## Sc₃HgGa₂ (No. 123)
HSEsol results
density of states within about 0.2 eV of the Fermi level: 0.374 states/eV per atom

## Ag2AsOF5 (Imm2)
DFT (r2SCAN) results
lattice constant a: 6.197 Å
lattice constant b: 7.874 Å
lattice constant c: 6.276 Å
density: 4.356 g/cm³
mean distance to the nearest neighbour: 1.854 Å

## iron orthovanadate (No. 22)
PBEsol+DMFT results
largest lasting moment of a d shell in the paramagnet: 4.499 μB
largest instantaneous moment of a d shell: 4.554 μB

## LaPt₄Zn (No. 65)
hybrid DFT (HSE06) results
remark: without LO-TO splitting
highest zone-center phonon: 238 cm⁻¹

## Ga₂NAs (No. 156), +1.5% (11-20) biaxial strain, out-of-plane dimension fixed
hybrid DFT (HSE06) results
remark: doubtful: the cell isn't fully relaxed
energy relative to the unstrained cell: 5.084 meV/atom
mean in-plane stress, positive in tension: 3.398 GPa

## BaAgSb (No. 187)
DFT (r2SCAN) results
elastic constant C44: 19.72 GPa
Poisson's ratio (Hill average): 0.249
longitudinal speed of sound in a polycrystal: 3.525 km/s
transverse speed of sound in a polycrystal: 2.038 km/s
elastic Debye temperature: 212.1 K

## SrCaNi₂C₂ (No. 69)
PET-OMat-S (machine-learned potential) results
volume: 17.1 Å³ per atom

## Pb3Bi2S6 (R-3m)
r2SCAN+rVV10+SOC results
volume: 26.0 Å³ per atom
experiment: Pb3Bi2S6 (Cmcm): volume = 25.89 Å³/atom (diffraction)

## FeRu₃ (No. 12)
DFT (r2SCAN) results
remark: not the ground state
density: 11.22 g/cm³
mean distance to the nearest neighbour: 2.638 Å
lattice constant a: 8.823 Å
lattice constant b: 2.677 Å
lattice constant c: 4.571 Å
β of the conventional cell: 100.1 °

## Sr2AlFeO6 (Fm-3m)
hybrid DFT (HSE06) results
remark: not the ground state
computed band gap: 0.57 eV

## Ta3Nb2 (I4/mmm)
hybrid DFT (HSE06) results
remark: doubtful: it includes the strain energy of another functional's geometry
formation energy: 0.00 eV per atom

## NbZrCGe (No. 187)
TM results
formation energy: -0.80 eV per atom

## InGaS2 (R3m), -0.5% uniaxial strain along [0001]
r2SCAN+D3(BJ) results
volume: 23.8 Å³ per atom

## D03 Cu₃Al, -1.5% [111] uniaxial strain
EAM (force field) results
volume: 11.2 Å³ per atom

## NaCl-type strontium monoselenide, biaxial ε∥ = -1.2%, (001) plane
AM05 results
computed band gap: 2.07 eV
experiment: unstrained SrSe (NaCl type, Fm-3m): optical gap = 3.73 eV (300 K, absorption edge)

## diniobium pentoxide (No. 12), +2% [001] uniaxial strain
HSE12s results
computed band gap: 4.27 eV
experiment: unstrained Nb2O5 (phase not stated): band gap = 3.4 eV (approximate)

## Ba2PdAuP2 (P-6m2), at 4 GPa
DFT-PBEsol results
lowest optical phonon at the zone centre (negative if imaginary): 69.10 cm⁻¹

## VRh (P2/m), -1% biaxial strain in the (001) plane
DFT (r2SCAN) results
volume: 13.2 Å³ per atom
experiment: unstrained VRh (P4/mmm): volume = 13.58 Å³/atom (diffraction)

## V3Fe (Pm-3n), -1.5% biaxial strain in the (001) plane
hybrid DFT (HSE06) results
lowest optical phonon at the zone centre (negative if imaginary): 177.0 cm⁻¹

## lithium fluoride (No. 194)
AFQMC results
cohesive energy: 4.452 eV/atom
experiment: LiF (NaCl structure, Fm-3m): cohesive energy = 4.26 eV per atom

## K₂YInO₄ (No. 10)
DFT (r2SCAN) results
remark: doubtful
hole mass (harmonic mean over directions): 1.344 m_e

## ilmenite-type ZnSiO3 (R-3), -1.5% uniaxial strain along [1-100]
DFT (r2SCAN) results
lowest optical phonon at the zone centre (negative if imaginary): 148.5 cm⁻¹

## FeRh₂In (No. 123), under 9 GPa
hybrid DFT (HSE06) results
volume: 14.4 Å³ per atom

## Hf₂Ta₃Rh (No. 166)
DFT-PBEsol results
formation energy: -0.28 eV per atom

## SrGaAlTeSe₃ (No. 39)
DFT (r2SCAN) results
electron effective mass: 0.33 electron masses

## In₄Ni₄BiSb₃ (No. 215)
PBEsol+DMFT results
largest lasting moment of a d shell in the paramagnet: 0.038 μB
largest instantaneous moment of a d shell: 0.938 μB
mass enhancement of the quasiparticles: 1.173

## K₂Ca₂BiAs (No. 99)
MACE-MPA-0 (machine-learned potential) results
energy of mixing from KCaAs and KCaBi in the P4/nmm structure: 10.07 meV/atom

## K₃TaSeTe₃ (No. 160), +2.4% axial strain along [1-100] at fixed cross-section
DFT-PBEsol results
lowest optical phonon at the zone centre (negative if imaginary): 42.95 cm⁻¹

## moganite (silicon(IV) oxide), biaxial ε∥ = +0.5%, (010) plane
SCAN+rVV10 results
energy relative to the unstrained cell: 0.057 meV/atom
mean in-plane stress, positive in tension: 0.452 GPa

## NbPtCu (No. 187)
r2SCAN+SOC results
formation energy: -0.43 eV per atom

## Zr₂TiHfO₈ (No. 21)
DFT-PBEsol results
volume: 13.4 Å³ per atom

## CdAs2 (I4122), -2.25% uniaxial strain along [110]
PET-OMat-S (machine-learned potential) results
lowest optical phonon at the zone centre (negative if imaginary): 46.18 cm⁻¹